Computed values

Formula  Symmetry  System  Functional  Remark  Result  observed
GeZrO3  Pm-3m  -  AM05  -  theoretical minimum vertical band gap 1.817 eV  -
xenotime-type ScPO4  -  -1.5% uniaxial strain along [110]  PET-MAD-S 1.6 (machine-learned potential)  -  cell volume per atom 10.5 A^3/atom  unstrained ScPO4 (I41/amd): volume 10.43 Å³/atom (diffraction)
NbTi2VO8  Cmm2  -  DFT-PBE  -  ρ 4.659 g/cm3; average nearest-neighbor distance ⟨dNN⟩ 1.965 Å; cell parameter a 6.594 Å; b-axis length 6.636 Å; unit-cell parameter c 5.989 Å; average distance from the Nb site to its 6 nearest neighbors 1.998 Å  -
Gd2La2Ni3O10  I4/mmm  -  PBE+U  -  cell volume per atom 12.0 A^3/atom  -
WSSe  P-3m1  -  GFN1-xTB (tight binding)  doubtful: it relaxed to a cell whose proportions differ from the given one's by over 8%  cell volume per atom 17.9 A^3/atom  -
Sb  Pm-3m  at 4 GPa  DFT-PBEsol  -  ⟨vF⟩ 16.55 10⁵ m/s  -
α-V2O5  -  -3.6% biaxial strain in the (001) plane, other dimensions held  MACE-MPA-0+D3(BJ) (machine-learned potential)  -  strain energy 30.29 meV/atom; average in-plane stress (σxx + σyy)/2 (tensile > 0) -10.76 GPa  -
Ag2TaNbO6  R3  +1% biaxial strain in the (0001) plane  MACE-MPA-0 (machine-learned potential)  -  strain energy 1.729 meV/atom; average in-plane stress (σxx + σyy)/2 (tensile > 0) 2.154 GPa  -
Ta4Ru2N3  C2/m  -  DFT-PBEsol  -  cell volume per atom 12.5 A^3/atom  -
In8SeSTe6  Cmm2  at 1.5 GPa  DFT-PBE  -  first-shell In bond distance (max.) 3.557 Å; volume change -6.628 %  -
TiMo3C4  C2/m  -  DFT-PBEsol  -  heat of formation -0.25 eV atom⁻¹  -
ordered In0.8Ga0.2N  R-3m  -  MACE-MPA-0 (machine-learned potential)  -  elastic stiffness constant C44 88.34 GPa; Poisson's ratio (Voigt–Reuss–Hill average) 0.288; longitudinal sound velocity vl (polycrystalline) 6.030 km s⁻¹; aggregate shear-wave velocity VS 3.293 km s⁻¹; elastic-constant Debye temperature TD 473.6 K  -
KLiTa2O6  R3  +0.75% biaxial strain in the (0001) plane  DFT-PBEsol  -  cell volume per atom 12.5 A^3/atom  -
SiCO4  P2  -  DFT-PBEsol  -  cell parameter a 4.951 Å; b-axis length 4.378 Å; unit-cell parameter c 7.935 Å; ρ 3.016 g/cm3; average nearest-neighbor distance ⟨dNN⟩ 1.443 Å; angle β between the conventional lattice vectors a and c 91.25 degrees  -
ZrRuSiN  R3m  -  PET-OMat-S (machine-learned potential)  doubtful: it relaxed to a cell whose proportions differ from the given one's by over 8%  cell volume per atom 14.8 A^3/atom  -
ScTiAl2O6  R3  -  DFT-PBE  doubtful: it includes the strain energy of another functional's geometry  heat of formation -3.14 eV atom⁻¹  -
spinel CuCo2S4  -  +1.6% biaxial strain in the (001) plane, other dimensions held  DFT-PBEsol  -  average DOS within approximately ±0.4 eV of the Fermi level 0.531 states/eV per atom  -
CaZn3O4  Cm  -  DFT-PBE  -  theoretical Eg 1.31 eV  -
Bi2O2Se  I4/mmm  +3.6% biaxial strain in the (110) plane  DFT-PBEsol  -  minimum optical phonon frequency ω_min at the Γ point (imaginary modes negative) -35.71 cm-1  -
wurtzite CdTe  -  -0.8% biaxial strain in the (0001) plane  DFT-PBEsol  without LO-TO splitting  highest optical phonon frequency at Γ 146 cm-1  unstrained CdTe (F-43m): highest zone-centre phonon 141 cm⁻¹ (Raman scattering)
MgCu3O4  P-43m  -  MACE-MPA-0 (machine-learned potential)  -  minimum optical phonon frequency ω_min at the Γ point (imaginary modes negative) 101.8 cm-1  -
marcasite-type RuAs2  -  -  DFT-PBE  -  theoretical minimum vertical band gap 0.766 eV  -
ordered Al0.75In0.25P  P-43m  +0.5% biaxial strain in the (001) plane  DFT-PBE  -  theoretical minimum vertical band gap 1.748 eV  -
orthorhombic SnSe  Pnma  -  DFT (LDA)  -  electron effective mass 0.14 m_0  -
hcp Mg  P63/mmc  -  DFT-PBEsol  -  average DOS within approximately ±0.2 eV of the Fermi level 0.388 states/eV per atom; ⟨vF⟩ 10.03 10⁵ m/s; melting temperature Tm 935.5 K  melting point 650 °C, or 923 K (>99% pure)
rocksalt NdTe  -  -  hybrid DFT (HSE06)  -  magnetic moment per atom 1.68 Bohr magnetons per atom  -
Al2NP  P3m1  -  DFT-PBE  -  elastic stiffness constant C44 51.91 GPa; Poisson's ratio (Voigt–Reuss–Hill average) 0.282; empirical-model Hv 8.571 GPa; longitudinal sound velocity vl (polycrystalline) 8.329 km s⁻¹; aggregate shear-wave velocity VS 4.590 km s⁻¹; elastic-constant Debye temperature TD 614.2 K  -
fluorite-type PtSn2  -  -  PET-MAD-S 1.6 (machine-learned potential)  -  minimum optical phonon frequency ω_min at the Γ point (imaginary modes negative) 129.0 cm-1  -
BaSnO2S  P4/mmm  -  MACE-MPA-0 (machine-learned potential)  -  G_VRH 47.80 GPa; VRH-averaged elastic modulus E 117.3 GPa; elastic stiffness constant C11 156.6 GPa; elastic stiffness constant C12 77.90 GPa; elastic stiffness constant C13 26.90 GPa; elastic stiffness constant C33 102.2 GPa  -
InGaAlP3  Cm  -1.6% biaxial strain in the (100) plane  DFT (r2SCAN)  -  electron effective mass 0.34 m_0  -
CdZn3S2Te2  P-4m2  -0.8% biaxial strain in the (001) plane  DFT-PBE  -  strain energy 0.844 meV/atom  -
Pb2ZrTiO6  Pmm2  +0.5% biaxial strain in the (001) plane  LDA+U  -  electron effective mass 0.32 m_0  -